Calculated properties

| formula | symmetry | system | functional | remark | E$_{form}$ [eV atom⁻¹] | experimental value |
|---|---|---|---|---|---|---|
| CsTaBr6 | R-3 | - | r²SCAN | - | -1.5 | - |
| Ni3In | P63/mmc | - | LDA | doubtful: it includes the strain energy of another functional's geometry | 0.0 | formation enthalpy -47.1 kJ/mol (at 298 K) |
| Ba$_2$Pd$_2$SeS$_3$ | C2, No. 5 | - | HSE06 | - | -1.4 | - |
| Li2PbSnS2Se2 | P2 | P2 order with 44% unlike pairs | PBEsol | - | -0.8 | - |